| compound | space group | system | method | remark | result | expt. |
|---|---|---|---|---|---|---|
| cubic PdSe2 (palladium diselenide) | Pa-3 | - | r²SCAN | - | volume per atom 20.2 Å³/atom | PdSe2 (Pbca): volume = 21.20 Å³/atom (diffraction) |
| trigonal Mg3Zn3Se5Te | P3m1 | - | PBEsol | without LO-TO splitting | ω_max(Γ) 323 cm^-1 | - |
| rhombohedral YZr2Rh4Zn | R-3m | - | PET-MAD-S 1.6 (machine-learned potential) | - | lowest ω_opt(Γ) (< 0 if imaginary) 67.54 cm^-1 | - |
| monoclinic CaTiN2O8 | C2/m | - | PBEsol | - | volume per atom 10.7 Å³/atom | - |
| orthorhombic IrCoNiSi6 | Imm2 | - | r²SCAN | - | calculated bandgap energy 0.00 eV | - |
| tetragonal Ni2MnGa | I4/mmm | P = 5 GPa | PBEsol | doubtful: the average over energy may be far from the value at the Fermi level itself, and can even change the other way | DOS within ~0.2 eV of EF 0.457 states/eV per atom; spin polarization near the Fermi level 3.99 % | - |
| PbCdSe2 | P4/mmm | on the lattice of PbHgSe2 | optB88-vdW | - | DOS within ~0.2 eV of EF 0.330 states/eV per atom | - |
| trigonal MoPbO2 | P3m1 | - | MS-B86bl | - | DOS within ~0.2 eV of EF 0.445 states/eV per atom; mean carrier speed at the Fermi energy 5.184 10⁵ m/s | - |